Crystal	Space group	Case	Theory	Volume [Å³ per atom]	lab value
TlBa2SbO6	I4/m	-	LDA	14.4	-
GaSb2BP4	Pm	-	PET-OMat-S (machine-learned potential)	23.0	-
rock salt niobium monocarbide	-	under uniaxial strain of +0.75% in the [111] direction	MEAM (force field)	11.9	unstrained NbC (Fm-3m): volume = 11.16 Å³/atom (diffraction)
Al2Co3Mo3	R32	P = 4 GPa	PET-OMat-S (machine-learned potential)	13.2	-